DFT results

1. trigonal calcium tin selenide (CaSn2Se3) (P-3m1, trigonal): PET-OMAD-S (machine-learned potential) (remark: without LO-TO splitting) highest-frequency Γ mode without LO–TO splitting 208 cm⁻¹
2. rhombohedral MgAl2O4 (magnesium aluminate) (R3m, rhombohedral): r²SCAN (remark: without LO-TO splitting) highest-frequency Γ mode without LO–TO splitting 784 cm⁻¹; vs measured: MgAl2O4 (cubic spinel, Fd-3m): highest zone-centre phonon = 768 cm⁻¹ (single crystal, confocal Raman)
3. tetragonal potassium sodium vanadium oxide (KNa2VO4) (I-42m, tetragonal): PET-MAD-S 1.6 (machine-learned potential) (remark: without LO-TO splitting) highest-frequency Γ mode without LO–TO splitting 820 cm⁻¹
4. rhombohedral rubidium sodium lithium phosphide (RbNaLiP) (R3m, rhombohedral): PET-OMat-S (machine-learned potential) (remark: without LO-TO splitting) highest-frequency Γ mode without LO–TO splitting 315 cm⁻¹
5. trigonal MoPt2Se4Te2 (P-3m1, trigonal): r2SCAN+rVV10 (remark: without LO-TO splitting) highest-frequency Γ mode without LO–TO splitting 208 cm⁻¹
6. hexagonal chromium germanide (CrGe2) (P6_222, hexagonal): HSE06 (remark: without LO-TO splitting) highest-frequency Γ mode without LO–TO splitting 314 cm⁻¹
7. trigonal Sc3As2S (P-3m1, trigonal), +1.2% equibiaxial strain in (0001): PBEsol (remark: without LO-TO splitting) highest-frequency Γ mode without LO–TO splitting 296 cm⁻¹
8. LuMoO4Br (P-1), -0.8% uniaxial strain along [001]: r²SCAN (remark: without LO-TO splitting) highest-frequency Γ mode without LO–TO splitting 961 cm⁻¹
9. hexagonal tantalum tungsten nitride (Ta2WN3) (P-62c, hexagonal), lattice fixed to that of Ta2NbN3: PET-OMat-S (machine-learned potential) (remark: without LO-TO splitting) highest-frequency Γ mode without LO–TO splitting 660 cm⁻¹
10. trigonal Ru2NiAl3 intermetallic (P-3m1, trigonal), +4.5% equibiaxial strain in (0001): r²SCAN (remark: without LO-TO splitting) highest-frequency Γ mode without LO–TO splitting 381 cm⁻¹
11. monoclinic HfZrGe2O8 (Cm, monoclinic), pressurized to 5 GPa: r²SCAN (remark: without LO-TO splitting) highest-frequency Γ mode without LO–TO splitting 823 cm⁻¹
12. trigonal lutetium carbide (Lu3C2) (P-3m1, trigonal): HSE06 (remark: without LO-TO splitting) highest-frequency Γ mode without LO–TO splitting 568 cm⁻¹
13. trigonal TiWSe2Te2 (P3m1, trigonal): rVV10 (remark: without LO-TO splitting) highest-frequency Γ mode without LO–TO splitting 300 cm⁻¹
14. tetragonal PdNi2Ga intermetallic (P4/mmm, tetragonal), -0.8% equibiaxial strain in (110): r²SCAN (remark: without LO-TO splitting) highest-frequency Γ mode without LO–TO splitting 271 cm⁻¹
15. orthorhombic Cs2Cu2Cl2IBr (Amm2, orthorhombic), +3% uniaxial deformation along [001]: PBEsol (remark: without LO-TO splitting) highest-frequency Γ mode without LO–TO splitting 252 cm⁻¹
16. ZnTe (zinc telluride), +1.6% uniaxial deformation along [111]: r²SCAN (remark: without LO-TO splitting) highest-frequency Γ mode without LO–TO splitting 175 cm⁻¹; vs measured: unstrained ZnTe (F-43m): highest zone-centre phonon = 176.8 cm⁻¹ (inelastic neutron scattering at room temperature)